A15 Mo3Ga; MS2; energy of formation: -0.19 eV/atom; vs expt.: formation enthalpy -66.4 kJ/mol (powder, high-temperature direct synthesis calorimetry)
spinel ZnGa2O4; vdW-DF2; elastic constant C33: 207 GPa; elastic constant C44: 102 GPa; elastic constant C66: 102 GPa
Bi2MnTe4 [R-3m, No. 166]; PBE+D3 (remark: D3 may have made this false); volume: 30.4 Å³/atom; vs expt.: volume 31.69 Å³/atom (diffraction)
KV4O10 [Cmcm, No. 63]; SCAN; net moment: 0.07 μB/atom
thiospinel CuRh2S4; revPBE; energy of formation: -0.38 eV/atom
eta-AuSn4 [Ccce, No. 68]; HSE06, corrected for spin-orbit coupling; energy of formation: -0.01 eV/atom; vs expt.: AuSn4 (Aea2): formation enthalpy -39.5 kJ/mol (solution calorimetry)
B2 TiCo [Pm-3m, No. 221]; HSE06+D3; elastic constant C33: 303 GPa; elastic constant C44: 128 GPa; elastic constant C66: 128 GPa; vs expt.: C44 68 GPa (rectangular parallelepiped resonance)
θ-Fe4Al13; RPBE; longitudinal speed of sound: 7.50 km/s; transverse speed of sound: 4.38 km/s; Debye temperature: 589 K